Simulation summary

Compound; Space group; System; experiment; Theory; Remark; Mean atomic volume [Å^3/atom]
BaAl2ZrO6; P4/mmm; at 10 GPa; -; PBEsol; -; 10
TaMn2Ga; P4/mmm; -; -; PET-OMat-S (machine-learned potential); -; 14
Co7Sn3; C2/m; -; -; PBEsol; -; 13
YTaIr2Sb2; Pmn21; -; -; r²SCAN; -; 22
Mn3Ga; Pmm2; -; -; PBEsol; doubtful; 12
NbTiPt2S8; C2/m; -; -; rVV10; -; 20
Pb4SnS5; R-3m; -; -; HSE06; -; 26
Zr4InGa; C2/m; -; -; SevenNet-0 (machine-learned potential); doubtful: it relaxed to a cell whose proportions differ from the given one's by over 8%; 22
Fe5Ge; P-3m1; spin-unpolarized; -; PBEsol; -; 11
hcp Ni; P63/mmc; -; Ni (Fm-3m): volume 10.94 Å³/atom (293 K, diffraction); EAM (force field); -; 11
B20 PtAl; -; -; -; PBEsol+SOC; -; 14
Ta2Nb7; C2/m; at 4 GPa; -; r²SCAN; -; 18
MgCd3Zn2S6; Cm; -; -; MACE-MPA-0 (machine-learned potential); -; 24
pyrochlore Ca2Ta2O7; -; ε_[110] = +0.5%, uniaxial; unstrained Ca2Ta2O7 (Fd-3m): volume 12.67 Å³/atom (diffraction); r²SCAN; -; 13
Mn3Pt4Cu; P4/mmm; -; -; PBEsol; not the ground state; 14
MoTlOF2; P4/mmm; ordered variant in P4/mmm; -; PBEsol; -; 14
Mn2Al; I4/mmm; (110) in-plane biaxial strain of +0.5%; -; optPBE-vdW; -; 12
NpCu4Al8; I4/mmm; -; -; r²SCAN; -; 15
CsCl-type SrO; -; at 15 GPa; SrO (Fm-3m) at ambient pressure: volume 17.18 Å³/atom (diffraction); LDA; -; 13
Hf6ScGaN; F-43m; -; -; r²SCAN; -; 19
BaSnO3; R-3; -; BaSnO3 (Pm-3m): volume 13.87 Å³/atom (diffraction); r²SCAN; -; 16
CuTe; P4/nmm; -; CuTe (Pmmn): volume 22.45 Å³/atom (diffraction); rVV10; -; 24
Sr2IrPtGa4; Amm2; +1.5% biaxial strain in the (001) plane; -; PET-MAD-S 1.6 (machine-learned potential); -; 22
Zr2GaB; R-3m; -; -; MACE-MPA-0 (machine-learned potential); -; 18
ScPd2Ga4; R-3m; ε_[11-20] = +2%, uniaxial; -; HSE06; -; 17
VCo3; I4/mmm; -; VCo3 (P6/mmm): volume 11.21 Å³/atom (diffraction); MACE-MPA-0 (machine-learned potential); -; 11
Sc5NbRu8In2; P2/m; -; -; MACE-MPA-0 (machine-learned potential); -; 17
Ca2MnI6; P-31m; at 2 GPa; -; rev-vdW-DF2; -; 34
Co4As4Te3Se; R3; -; -; MACE-MPA-0 (machine-learned potential); -; 18
ScBiO4; Cmmm; at 6 GPa; -; r²SCAN; -; 12
C6F4I2; P21/c; +1% biaxial strain in the (001) plane; unstrained C6F4I2 (P21/c): volume 17.39 Å³/atom (180 K, diffraction); r2SCAN+D3(BJ); -; 18
Pb5S2SeTe2; I4mm; -; -; r²SCAN; -; 31